Computed values

## MoPt2 (Immm, no. 71), uniaxial [100] strain of -1.5%, laterally clamped
PET-OMat-S (machine-learned potential) results
lowest q = 0 optical phonon frequency ν_opt (minus sign if imaginary): 102.7 cm-1

## Cd2HgS2Se (P1)
HISS+SOC results
remark: doubtful: it includes the strain energy of another functional's geometry
mixing energy relative to Hg3S2Se and Cd3S2Se in the C2 structure: 17.68 meV/atom

## Cu2TiF6 (P-31m)
DFT-PBEsol results
V/N: 11.7 A^3/atom

## Sr4P2ClBr (P2/m, no. 10)
DFT-r2SCAN results
unit-cell edge length a: 7.692 Å
cell parameter along the b axis: 4.448 Å
cell parameter along the c axis: 7.704 Å
theoretical density: 3.527 g cm⁻³
mean nearest-neighbour distance: 3.069 Å
conventional unit-cell parameter β: 109.5 °

## Sr2TiPbO6 (C2/m, no. 12)
DFT-PBEsol results
remark: doubtful
harmonic mean of the directional hole effective masses: 2.012 m₀

## Mg5HgS2Te4 (P3m1, no. 156)
DFT-PBEsol results
V/N: 29.6 A^3/atom

## Te (tellurium) (C2, no. 5)
PET-OMAD-S (machine-learned potential) results
V/N: 31.8 A^3/atom
lab value: Te (P3121): volume = 33.94 Å³/atom (diffraction)

## Ba4LiZn3Ge4 (I-42m, no. 121)
PET-OMat-S (machine-learned potential) results
second-order elastic constant C44: 15.37 GPa
Poisson's ratio (Hill): 0.230
longitudinal acoustic velocity (polycrystalline average): 3.285 km s⁻¹
speed of sound (shear waves, polycrystal): 1.945 km s⁻¹
elastic-constant Debye temperature TD: 212.7 K

## MgZrZn (P4/nmm)
DFT (LDA) results
theoretical E_gap: 0.00 eV

## KTlCu2Br2Cl2 (C2)
DFT-PBEsol results
V/N: 27.9 A^3/atom

## RaSrBr4 (R-3m, no. 166), (0001) plane strained biaxially by +2%
DFT-HSE06 results
theoretical Eg^dir: 5.487 eV

## Ca2P2O7 (dicalcium diphosphate) (C2/m, no. 12)
DFT-PBEsol results
remark: without LO-TO splitting
top zone-centre optical mode: 1069 cm-1

## CsRbTe2 (Pmc2_1, no. 26)
DFT-HSE06 results
V/N: 44.2 A^3/atom

## PdF4 (palladium(IV) fluoride) (Fdd2, no. 43), (001) plane strained biaxially by +2.4%
DFT-HSE06 results
theoretical E_gap: 2.93 eV

## Pb3Sc4O9 (R-3, no. 148)
MACE-MPA-0 (machine-learned potential) results
remark: without LO-TO splitting
top zone-centre optical mode: 679 cm-1

## Rb2MgGeTe4 (I-42m), +0.8% biaxial strain in the (100) plane
DFT-r2SCAN results
cell parameter along the c axis: 7.296 Å
theoretical density: 4.451 g cm⁻³
mean nearest-neighbour distance: 2.905 Å
distance from magnesium to the closest atom in its first coordination shell: 2.847 Å
first-shell Mg bond distance (max.): 2.847 Å
strain perpendicular to the (100) plane: -0.468 %